{"compound": "LiMnSeTe", "space_group": "Cm", "system": "-1.5% uniaxial strain along [100]", "method": "PET-OMat-S (machine-learned potential)", "remark": "doubtful: it relaxed to a cell whose proportions differ from the given one's by over 8%", "volume per atom [Å^3/atom]": 26}
{"compound": "silica", "space_group": "C2/c", "method": "DFT (PBEsol)", "lowest optical-branch frequency at the BZ center (negative for an imaginary mode) [cm⁻¹]": 62.16, "ε_∞ (isotropic average)": 2.229, "n_∞ (orientational average)": 1.493, "measured": "SiO2 (amorphous): electronic permittivity 2.1; SiO2 (quartz, P3121): refractive index 1.544 (optical frequencies)"}
{"compound": "O6 Sr2 Ti1 Zr1", "space_group": "I4/m", "system": "under biaxial strain of -1.5% in the (110) plane", "method": "DFT (PBEsol)", "remark": "doubtful: the result may have an error that comes from the set-up or the analysis", "electron effective mass m* [m0]": 0.76}
{"compound": "Al1 B1 N3 Sc1", "space_group": "P3m1", "method": "DFT (PBEsol)", "remark": "doubtful: the gap is so narrow that the bands may be inverted", "m_h* (harmonic average over directions) [m0]": 0.471}
{"compound": "Sc2PbSnO6", "space_group": "R-3", "method": "SevenNet-l3i5 (machine-learned potential)", "volume per atom [Å^3/atom]": 15}
{"compound": "La2 Nb1 O7 Ti1", "space_group": "Ama2", "method": "DFT-LDA", "volume per atom [Å^3/atom]": 13}
{"compound": "wurtzite gallium phosphide", "system": "under biaxial strain of -1.5% in the (0001) plane", "method": "RPBE", "m_h* (harmonic average over directions) [m0]": 0.257, "measured": "unstrained GaP (zincblende, F-43m): hole mass 0.5 m_e (300 K)"}
{"compound": "Al2 Ga1 In2 P5", "space_group": "Cm", "system": "under biaxial strain of -2% in the (010) plane", "method": "DFT (PBE)", "lattice constant a [Å]": 13.04, "b [Å]": 4.069, "length of lattice vector c [Å]": 9.645, "D_calc [g/cm³]": 3.785, "average nearest-neighbour interatomic distance [Å]": 2.393, "minimum first-shell distance around P [Å]": 2.348}
{"compound": "ordered GaP0.5As0.5", "space_group": "P-4m2", "method": "GFN1-xTB (tight binding)", "volume per atom [Å^3/atom]": 23}
{"compound": "Au1 In1 Pd1 Sn1", "space_group": "F-43m", "method": "DFT (PBE)", "volume per atom [Å^3/atom]": 21}
{"compound": "C36 Laves phase NbCo2", "method": "DFT (r2SCAN)", "average DOS within approximately ±0.4 eV of the Fermi level [states/eV per atom]": 1.387}
{"compound": "Al2 Fe6 Si3 Sn1", "space_group": "P3m1", "method": "PET-OMat-S (machine-learned potential)", "lowest optical-branch frequency at the BZ center (negative for an imaginary mode) [cm⁻¹]": 75.87}
{"compound": "Al1 Lu1 Nb1 Ti1", "space_group": "Pmm2", "method": "PET-MAD-S 1.6 (machine-learned potential)", "formation energy per atom [eV atom⁻¹]": 0.0}
{"compound": "O6 Sn1 Sr2 Ti1", "space_group": "Fm-3m", "method": "PET-OMat-S (machine-learned potential)", "volume per atom [Å^3/atom]": 13}
{"compound": "rock-salt TaC", "space_group": "Fm-3m", "method": "DFT (r2SCAN)", "remark": "without LO-TO splitting", "ω_max(Γ) [cm⁻¹]": 534}
{"compound": "tin dioxide", "system": "nanosheet", "method": "DFT (PBE)", "lowest optical-branch frequency at the BZ center (negative for an imaginary mode) [cm⁻¹]": 382.6}
{"compound": "Al4 As7 Ga3", "space_group": "R3m", "system": "ordered, space group R3m, 43% unlike pairs", "method": "r2SCAN+rVV10", "calculated E_g^dir [eV]": 1.193}
{"compound": "ZrBrCl", "space_group": "P4/nmm", "method": "DFT (PBE)", "D_calc [g/cm³]": 4.939, "average nearest-neighbour interatomic distance [Å]": 2.796, "lattice constant a [Å]": 4.642, "length of lattice vector c [Å]": 6.446, "mean Zr-site bond distance (CN = 8) [Å]": 2.829}
{"compound": "Mg4GeSiO8", "space_group": "P3m1", "method": "TPSS", "m_h* (harmonic average over directions) [m0]": 3.688}
{"compound": "cubic SrZrO3", "space_group": "Pm-3m", "method": "LAK", "volume per atom [Å^3/atom]": 15, "measured": "SrZrO3 (Pnma): volume 13.79 Å³/atom (diffraction)"}
{"compound": "inverse perovskite Ba3PbO", "space_group": "Pm-3m", "system": "-2.4% biaxial strain in the (001) plane", "method": "MACE-MPA-0 (machine-learned potential)", "volume per atom [Å^3/atom]": 33, "measured": "unstrained Ba3PbO (Pm-3m): volume 32.54 Å³/atom (diffraction)"}
{"compound": "As2 Ga2 Hg1", "space_group": "Cmmm", "method": "DFT (PBE)", "remark": "doubtful: it includes the strain energy of another functional's geometry", "formation energy per atom [eV atom⁻¹]": 0.1}
{"compound": "19H-silicon carbide", "system": "+4.5% [0001] uniaxial strain, lateral dimensions fixed", "method": "DFT (PBEsol)", "average nearest-neighbour interatomic distance [Å]": 1.901, "minimum first-shell distance around C [Å]": 1.900, "distance from C to its farthest first-shell neighbor [Å]": 1.965}
{"compound": "zinc blende Si0.5Ge0.5", "space_group": "F-43m", "method": "GFN1-xTB (tight binding)", "calculated E_g^dir [eV]": 1.858}